CoF3 (#15) by HSE06 hybrid DFT => maximum local magnetic moment 3.17 Bohr magnetons, magnetization 0.00 T, min(E_non-FM) − E_FM -135 meV per magnetic atom; vs observed: CoF3 (rhombohedral VF3 type, R-3c): ordered moment = 4.4 μB (for Co, neutron diffraction)
RuReO4 (Pnc2) by r2SCAN meta-GGA => theoretical density 9.42 g/cm3, energy relative to competing phases 45 meV per atom, crystal binding energy relative to isolated atoms 5.63 eV/atom, electronic DOS g(E_F) 0.17 per eV per atom
SnCu4O4 (#1) by r2SCAN+rVV10 => magnetization M 0.0 μB/atom
Al2ZnMn2Mo2B2 (#65) by r2SCAN meta-GGA => theoretical density 6.61 g/cm3, energy relative to competing phases 52 meV per atom, crystal binding energy relative to isolated atoms 4.65 eV/atom, electronic DOS g(E_F) 0.24 per eV per atom
GaCr2TiC2 (#194), double counting: fixed, bands: pbesol, kelvin: 600 by PBEsol+DMFT at 600 K with a fixed double counting, paramagnetic => gap in the paramagnetic DMFT spectral function 0.0 eV, mass enhancement m*/m from DFT+DMFT 2.09, DMFT electronic specific heat coefficient per formula unit 28.1 mJ/(mol K²), long-lived local magnetic moment (DMFT) 1.00 Bohr magnetons, equal-time local moment from DMFT 2.17 Bohr magnetons
ZrMgO3 (#161) by AFQMC on cohesion (against r2SCAN) => cohesive energy correction ΔE_coh from AFQMC 0.05 eV/atom
VSc2Te5 (#12) by HSE06+D3 (remark: the magnetic order is undecided) => maximum local magnetic moment 2.09 Bohr magnetons, magnetization 0.10 T, min(E_non-FM) − E_FM 12 meV per magnetic atom
FeSbO4 (#109) by r2SCAN+U+rVV10 => magnetization M 0.0 μB/atom
SrNb2O5 (P2/m) by r2SCAN meta-GGA => E_f -3.0 eV/atom
Ag2GeS3 (#36), nonmagnetic calculation by r2SCAN+rVV10 => calculated bandgap energy 0.9 eV; vs observed: Ag2GeS3 (Cmc21): band gap = 1.98 eV (optical absorption edge)
GeTcO4(010) (#31) by r2SCAN meta-GGA => E_surf 1.2 J m⁻²
SnPbSe2(10-17) (#166) by r2SCAN+rVV10 => E_surf 0.4 J m⁻²
Hf3CdB4 (P-6m2) by r2SCAN meta-GGA => shear modulus G 115.7 GPa, Young modulus 283 GPa
Y2Mn2Cm2O5Te2F2 (#5) by HSE06 hybrid DFT => calculated direct gap E_g^dir 2.26 eV
MgBi2PbO8 (#44) by r2SCAN meta-GGA => mean atomic volume 13 Å³/atom
Cu6Mo (#2) by r2SCAN meta-GGA => theoretical density 9.32 g/cm3, energy relative to competing phases 47 meV per atom, crystal binding energy relative to isolated atoms 4.10 eV/atom, electronic DOS g(E_F) 0.34 per eV per atom
Cu3Co3H2 (#164) by r2SCAN meta-GGA => mean atomic volume 9 Å³/atom
Au2Pd2Ni (#12) by r2SCAN meta-GGA => calculated bandgap energy 0.0 eV
Co9Si (#166), u: 7.9, double counting: fixed, bands: pbesol, kelvin: 600 by PBEsol+DMFT at 600 K with U = 7.9 eV and a fixed double counting => DMFT magnetic-ion character of the band-edge states (lesser of the two edge values, 0 if there is no gap or a broad band defines it) 0.00 %
Ca3TiO5 (P63/mmc) by r2SCAN meta-GGA => E_f -3.2 eV/atom
NbNi2O5 (#61) by r2SCAN+U => theoretical density 5.70 g/cm3, energy relative to competing phases 50 meV per atom
Fe3Nb3C (#227) by DFT (PBEsol) => mean atomic volume 13 Å³/atom
WScP2 (#1), nonmagnetic calculation by r2SCAN+rVV10 => E_f -1.0 eV/atom
CuAl2SbO6 (R3) by r2SCAN+rVV10 => calculated bandgap energy 0.3 eV